{"formula": "N5Nb2TiZr2", "sg": "I4mm", "case": "(110)-oriented surface, 4.4 Å film", "xc": "HSE06", "E_vac − E_F [eV]": 2.7}
{"formula": "CeLi3Sb2", "sg": "P-3m1", "case": "(10-10)-oriented surface, 3.9 Å film", "xc": "HSE06", "remark": "doubtful", "E_vac − E_F [eV]": 3.0}
{"formula": "Ni3Se4Te2", "sg": "C2/m", "case": "(110)-oriented surface, 3.6 Å film", "xc": "r2SCAN+rVV10", "E_vac − E_F [eV]": 4.9}
{"formula": "O2SnV", "sg": "R-3m", "case": "(11-20)-oriented surface, 4.6 Å film", "xc": "HSE06", "remark": "doubtful", "E_vac − E_F [eV]": 4.1}
{"formula": "In2Ir2Sr", "sg": "P4/nmm", "case": "(100)-oriented surface, 4.5 Å film", "xc": "HSE06", "E_vac − E_F [eV]": 3.1}
{"formula": "MnTa2W", "case": "(100)-oriented film, about 9 Å thick ({110} on the underlying cubic axes), with Fe for the outermost Mn", "xc": "HSE06", "E_vac − E_F [eV]": 4.8}
{"formula": "Hf2MnRh", "sg": "Fm-3m", "case": "(110)-oriented surface, 6.7 Å film", "xc": "HSE06", "remark": "doubtful", "E_vac − E_F [eV]": 4.1}
{"formula": "AuCa4Pt", "case": "(101)-oriented film, about 12 Å thick ({111} on the underlying cubic axes)", "xc": "r2SCAN", "E_vac − E_F [eV]": 2.7}
{"formula": "Ca3Ga3Ge2Rh", "sg": "P-62m", "case": "(10-10)-oriented surface, 11.9 Å film", "xc": "r2SCAN", "E_vac − E_F [eV]": 2.9}
{"formula": "SrCa2Au", "sg": "P4mm", "case": "(110) surface, 5.3 Å film", "xc": "PBEsol", "E_vac − E_F [eV]": 2.7}
{"formula": "CuO2Sr", "sg": "Cmcm", "case": "(100)-oriented surface, 3.6 Å film", "xc": "HSE06", "remark": "doubtful", "E_vac − E_F [eV]": 1.6}
{"formula": "NiPd2", "case": "(001)-oriented film, about 12 Å thick ({110} on the underlying cubic axes), with Pt for the outermost Pd", "xc": "mBEEF", "E_vac − E_F [eV]": 5.2}
{"formula": "TaSe2", "sg": "P-6m2", "case": "sheet, 1 layer", "xc": "r2SCAN+D3(BJ)", "E_vac − E_F [eV]": 5.5, "lab value": "TaSe2 (P63/mmc): work function 5.5 eV (film, 4 layers, in-situ ultraviolet photoemission)"}
{"formula": "Pt5Cu7", "sg": "C2/m", "case": "(010) surface, 8.1 Å film", "xc": "HSE06", "E_vac − E_F [eV]": 4.7}
{"formula": "Pd6Sb3Y2", "sg": "P-62m", "case": "(10-10)-oriented surface, 13.1 Å film", "xc": "TM", "remark": "doubtful: the cells may differ in a second way, such as a distortion that only some of them made, so their differences needn't come from the stated change", "E_vac − E_F [eV]": 3.9}
{"formula": "Al3In2RhY3", "sg": "P-62m", "case": "(10-10)-oriented surface, 18.5 Å film", "xc": "r2SCAN+SOC", "E_vac − E_F [eV]": 3.5}